According to r²SCAN, Rb2Cu2US4 [C2/m] has a mean Bader charge (Rb) of 0.81 e, a mean Bader charge (Cu) of 0.47 e, a mean Bader charge (U) of 2.05 e and a mean Bader charge (S) of -1.15 e. According to r²SCAN, Hf3Bi [Cmcm] has an absorption of a small sphere in water (400 to 700 nm) of 12 μm²/μm³ and an absorption of a small sphere in water (700 to 1350 nm) of 5.2 μm²/μm³. According to r²SCAN, olivine YNaGeO4 has an electrons per atom (filled shells, Y 4d) of 1.1, a band centre from the valence band top (filled shells, Y 4d) of -2.22 eV, an electrons per atom (filled shells, Ge 4s) of 0.5, a band centre from the valence band top (filled shells, Ge 4s) of -6.07 eV, an electrons per atom (filled shells, Ge 4p) of 1.0 and a band centre from the valence band top (filled shells, Ge 4p) of -3.29 eV. At the r2SCAN+U level, CrMnMg14O16 [Pmmm] shows a hole mass (along a) of 2.9 m_e. According to r2SCAN+SOC, Rh9FeSc2 [P4/mmm] has a magnetic anisotropy constant of -0.42 MJ/m³, a magnetic anisotropy energy of -0.45 meV per magnetic atom and a spin magnetisation of 0.29 T. According to r2SCAN+rVV10, InZnBr3 [P1] has an energy above hull of 22 meV/atom, a cohesive energy of 2.64 eV/atom and a density of 4.50 g/cm³. According to r²SCAN, Sn3Ga2Sr2 [Cmcm] has a resistivity times mean free path along worst axis of 29.7 ×10⁻¹⁶ Ω m². At the HSE level, Au4BrCl3 [Cmm2] shows a calculated least direct gap of 2.76 eV, a calculated band gap with spin-orbit coupling of 2.71 eV and a calculated least direct gap with spin-orbit coupling of 2.71 eV. At the r²SCAN level, AuPd2Zr [I4/mmm] shows a mean interband ε2 from 800 to 2500 nm of 7.9. At the r²SCAN level, PaPb2K3O6 [P-3m1] shows an electrons per atom (filled shells, Pa 6d) of 1.7, a band centre from the valence band top (filled shells, Pa 6d) of -2.57 eV, an electrons per atom (filled shells, Pa 5f) of 1.5, a band centre from the valence band top (filled shells, Pa 5f) of -1.59 eV, an electrons per atom (filled shells, O 2p) of 4.8 and a band centre from the valence band top (filled shells, O 2p) of -1.66 eV. At the r²SCAN level, Pt6FeV [P4/mmm] shows a mean Bader charge (V) of 1.43 e, a mean Bader charge (Fe) of 1.03 e and a mean Bader charge (Pt) of -0.41 e. According to r²SCAN, MgCrON [P4/mmm] has an interband ε2 (0.5 eV) of 3.6, an interband ε2 (0.75 eV) of 2.1, an interband ε2 (1 eV) of 1.8, an interband ε2 (1.25 eV) of 2.3, an interband ε2 (1.5 eV) of 1.8 and an interband ε2 (2 eV) of 2.1. According to r2SCAN+U, nickel(II) niobate (NiNb2O6) [P1] has a volume of 11 Å³ per atom. In the lab, NiNb2O6 (Pbcn) shows a volume of 11.16 Å³/atom (diffraction). At the r2SCAN+rVV10 level, CdTlSb [Pnma] shows a colour CIELAB (L*) of 82, a colour CIELAB (a*) of -1, a colour CIELAB (b*) of -2 and a colour CIELAB (C*) of 2. According to r2SCAN+SOC, SrCa3Hf4O12 [Pm] has a valence spin splitting of 0.00 meV, a valence spin splitting coefficient α of 0.11 eV Å, a conduction split off energy of 0.24 eV, a conduction spin splitting of 0.00 meV and a conduction spin splitting coefficient α of 0.07 eV Å. At the r²SCAN level, WBiSbO6 [C2] shows a quadrupole coupling size (Sb) of 546 MHz and a highest NQR line (Sb) of 160 MHz. At the r²SCAN level, NaLa(SO4)2·H2O [P3121] shows a quadrupole coupling size (La) of 24.0 MHz, a highest NQR line (La) of 5.12 MHz, a field gradient Vzz (H) of 4.15 ×10²¹ V/m², a field gradient's asymmetry (H) of 0.12, a quadrupole coupling size (H) of 0.287 MHz and a highest NQR line (H) of 0.224 MHz. At the r²SCAN level, PdRhO3 [Cmmm] shows a calculated band gap of 0.0 eV. According to r²SCAN, Os2CaO6 [P-31m] has a formation energy of -1.7 eV per atom. At the r²SCAN level, Ir3Rh3Ti2 [Pmmm] shows a field gradient Vzz (Ti) of 0.53 ×10²¹ V/m², a field gradient's asymmetry (Ti) of 0.99, a quadrupole coupling size (Ti) of 3.18 MHz and a highest NQR line (Ti) of 0.610 MHz. At the r²SCAN level, CuZr2N [Cmcm] shows a bulk modulus of 166 GPa. At the r²SCAN level, MgIrPdGa [Pmmm] shows a mean Bader basin volume (Mg) of 4.8 Å³, a mean Bader basin volume (Ir) of 22.2 Å³, a mean Bader basin volume (Pd) of 18.9 Å³ and a mean Bader basin volume (Ga) of 11.7 Å³. At the HSE level, Na2AuAs [Cmcm] shows a calculated least direct gap of 0.81 eV, a calculated band gap with spin-orbit coupling of 0.68 eV and a calculated least direct gap with spin-orbit coupling of 0.71 eV. According to r²SCAN, Y2RuRhZn [Imm2] has an electrons per atom (filled shells, Zn 3d) of 9.9 and a band centre from the Fermi level (filled shells, Zn 3d) of -7.10 eV. According to r²SCAN, Pd6Mg5As [Cmmm] has a reflectance (450 nm) of 47 %, a reflectance (550 nm) of 56 %, a reflectance (633 nm) of 62 % and a reflectance (650 nm) of 64 %. At the r²SCAN level, Rh5WSc2B2 [P4/mbm] shows a states at the Fermi level of 0.58 per eV per atom. At the r2SCAN shifted to the HSE06 gap level, Na3LiMo2O8·6H2O [R3c] shows a refractive index at long wavelengths of 1.66, an electronic permittivity of 2.77, a refractive index at 589 nm of 1.69, a birefringence at long wavelengths of 0.016, a birefringence at 589 nm of 0.017 and a Abbe number of 37. According to r²SCAN, BiSr2KF8 [I4/mmm] has a hole mass (in the ab plane) of 3.6 m_e and a hole mass (along c) of 44 m_e. At the r2SCAN+SOC level, C19H16O [Cc] shows a valence spin splitting of 0.00 meV and a conduction spin splitting of 0.00 meV. According to r²SCAN, Al3Ni12W [P4/mmm] has a states at the Fermi level of 0.35 per eV per atom. According to r²SCAN, Zn2RhMn [I4/mmm] has a magnetic moment of 1.1 μB per atom. According to r²SCAN, Cu5Mg7La [Imm2] has a resistivity times mean free path along worst axis of 18.9 ×10⁻¹⁶ Ω m².